## Cu10Al3ZnGa2 [Amm2]
PBEsol results
density: 7.707 g/cm³
mean distance to the nearest neighbour: 2.504 Å
lattice constant a: 5.887 Å
lattice constant b: 5.801 Å
lattice constant c: 11.62 Å
mean distance from Zn to its 12 nearest neighbours: 2.651 Å

## Ba5Se3STe [Cm]
HSE06 results
density: 4.840 g/cm³
mean distance to the nearest neighbour: 3.248 Å
lattice constant a: 14.88 Å
lattice constant b: 6.693 Å
lattice constant c: 10.54 Å
β of the conventional cell: 134.9 °

## AgPtCuAl5 [Cmcm]
r²SCAN results
density: 6.939 g/cm³
mean distance to the nearest neighbour: 2.696 Å
lattice constant a: 5.602 Å
lattice constant b: 15.24 Å
lattice constant c: 5.622 Å
mean distance from Ag to its 12 nearest neighbours: 2.766 Å

## ZrTi3Fe2As3 [Amm2]
r²SCAN results
density: 6.890 g/cm³
mean distance to the nearest neighbour: 2.511 Å
lattice constant a: 3.526 Å
lattice constant b: 11.63 Å
lattice constant c: 6.715 Å
mean distance from Ti to its 11 nearest neighbours: 2.809 Å

## Sr2Te3Se3 [Cm]
HSE06 results
density: 5.664 g/cm³
mean distance to the nearest neighbour: 2.769 Å
lattice constant a: 10.65 Å
lattice constant b: 10.65 Å
lattice constant c: 4.110 Å
β of the conventional cell: 90.59 °

## KMgSbBr6 [P312]
HSE06 results
density: 3.433 g/cm³
mean distance to the nearest neighbour: 2.777 Å
lattice constant a: 7.116 Å
lattice constant c: 7.332 Å
mean distance from Br to its 2 nearest neighbours: 2.751 Å

## Mg2Sc4Sn3Si [Amm2]
r²SCAN results
density: 4.593 g/cm³
mean distance to the nearest neighbour: 2.801 Å
lattice constant a: 4.132 Å
lattice constant b: 10.39 Å
lattice constant c: 10.32 Å
mean distance from Sn to its 9 nearest neighbours: 2.968 Å

## Ta6FeGa2 [P-62m]
r²SCAN results
density: 14.36 g/cm³
mean distance to the nearest neighbour: 2.611 Å
lattice constant a: 7.205 Å
lattice constant c: 3.294 Å
mean distance from Ga to its 9 nearest neighbours: 2.737 Å

## BaPbTaNbO6 [I4/mmm]
r²SCAN results
density: 8.732 g/cm³
mean distance to the nearest neighbour: 2.193 Å
lattice constant a: 5.768 Å
lattice constant c: 16.34 Å
mean distance from Ta to its 6 nearest neighbours: 2.024 Å
mean distance from Nb to its 6 nearest neighbours: 2.056 Å

## PtAuPdCu3 [I4/mmm]
r²SCAN results
density: 13.89 g/cm³
mean distance to the nearest neighbour: 2.621 Å
lattice constant a: 4.037 Å
lattice constant c: 20.22 Å
mean distance from Pt to its 12 nearest neighbours: 2.715 Å
mean distance from Au to its 12 nearest neighbours: 2.715 Å

## sodium yttrium chloride [R-3]
PBEsol results
density: 2.345 g/cm³
mean distance to the nearest neighbour: 2.663 Å
lattice constant a: 7.013 Å
mean distance from Na to its 6 nearest neighbours: 2.828 Å
experimental value: a = 6.973, c = 18.684 Å (diffraction structure refinement)

## Zr3MoV2Si3 [Amm2]
r²SCAN results
density: 6.126 g/cm³
mean distance to the nearest neighbour: 2.626 Å
lattice constant a: 3.550 Å
lattice constant b: 12.11 Å
lattice constant c: 7.007 Å
mean distance from V to its 12 nearest neighbours: 2.886 Å